Computed values

According to r²SCAN, Cu4C4N4SeS3 [R3m, no. 160] has a formation energy of 0.13 eV per atom. At the mBEEF level, Z phase (NbCrN) (remark: doubtful: it includes the strain energy of another functional's geometry) shows a formation energy of -0.72 eV per atom. According to DFT-LDA, Co6LiZnGa4 [I4/mmm, no. 139] has a formation energy of -0.23 eV per atom. According to optPBE-vdW, TaWGe2Si2 [P4/mmm, no. 123] (remark: doubtful: it includes the strain energy of another functional's geometry) has a formation energy of -0.09 eV per atom. According to HSE, YIr3AlB [P63/mmc, no. 194] has a formation energy of -0.71 eV per atom. According to HSE, BaIrIn4 [Pmma, no. 51] has a formation energy of -0.47 eV per atom. At the GGA-PBEsol level, VNiGa [I4mm, no. 107] shows a formation energy of -0.30 eV per atom. According to GGA-PBEsol, Zr3TiSi4O16 [C2, no. 5] (remark: doubtful: it relaxed to a cell whose proportions differ from the given one's by over 8%) has a formation energy of -3.10 eV per atom. At the WC level, Y4S3O4 [Amm2, no. 38] (remark: doubtful: it includes the strain energy of another functional's geometry) shows a formation energy of -3.16 eV per atom. At the HSE level, LaYNb2O8 [I-4, no. 82] shows a formation energy of -3.34 eV per atom. At the RPA@r2SCAN level, Ta3W5 [Im-3m, no. 229] shows a formation energy of -0.10 eV per atom. According to rev-vdW-DF2, Be6SeS5 [P31m, no. 157] has a formation energy of -1.03 eV per atom. At the HSE level, V5Rh4Pd [P4/mmm] shows a formation energy of -0.42 eV per atom. At the r2SCAN+D4 level, orthorhombic antiperovskite Sr3SiO shows a formation energy of -1.50 eV per atom. At the optPBE-vdW level, Pd2Ni2AgIn5 [P3m1] (remark: doubtful: it includes the strain energy of another functional's geometry) shows a formation energy of -0.19 eV per atom. According to vdW-DF3-opt2, BaSrZnAl [R3m, no. 160] (remark: doubtful: it includes the strain energy of another functional's geometry) has a formation energy of -0.19 eV per atom. According to r2SCAN+SOC, Hf2Zn [I4/mmm, no. 139] (remark: doubtful: it includes the strain energy of another functional's geometry) has a formation energy of -0.20 eV per atom. When PdS (P42/m) is measured, the formation enthalpy is -75 kJ/mol (298 K, thermochemical tables). At the PET-MAD-S 1.6 (machine-learned potential) level, tetragonal PdS shows a formation energy of -0.49 eV per atom. At the MS-B86bl level, Ag3PtAlGa [Pm, no. 6] (remark: doubtful: it includes the strain energy of another functional's geometry) shows a formation energy of -0.28 eV per atom. According to MACE-MPA-0 (machine-learned potential), FeAs4 [C2/m, no. 12] has a formation energy of -0.10 eV per atom. At the r²SCAN level, Ta4Nb3C7 [R-3m] shows a formation energy of -0.73 eV per atom. According to SevenNet-0 (machine-learned potential), RuIr2Co2 [R-3m] has a formation energy of 0.08 eV per atom. At the r²SCAN level, Ni8SiGe7 [R3] shows a formation energy of -0.13 eV per atom. According to r²SCAN, Co3Ag2Cu2 [I4mm] (remark: doubtful: it includes the strain energy of another functional's geometry) has a formation energy of 0.24 eV per atom. According to GGA-PBEsol, Co8Pt [I4/mmm, no. 139] has a formation energy of 0.00 eV per atom. According to MACE-MPA-0 (machine-learned potential), CsRbNaAs [P63mc] has a formation energy of -0.32 eV per atom. At the optB88-vdW level, Mn2Fe4GeGa [Amm2, no. 38] (remark: doubtful: it includes the strain energy of another functional's geometry) shows a formation energy of -0.06 eV per atom. According to GGA-PBEsol, Be2Zr [P6/mmm, no. 191] has a formation energy of -0.16 eV per atom. According to r²SCAN, Ag4MoWO8 [F-43m, no. 216] has a formation energy of -1.37 eV per atom. According to BEEF-vdW, Sr5CaAs4P2 [Amm2] (remark: doubtful: it includes the strain energy of another functional's geometry) has a formation energy of -1.09 eV per atom. At the MACE-MPA-0 (machine-learned potential) level, NiAlP [F-43m, no. 216] shows a formation energy of -0.51 eV per atom. At the DFT-LDA level, Ba4Si5Ge3 [R3] (remark: doubtful: it includes the strain energy of another functional's geometry) shows a formation energy of -0.48 eV per atom.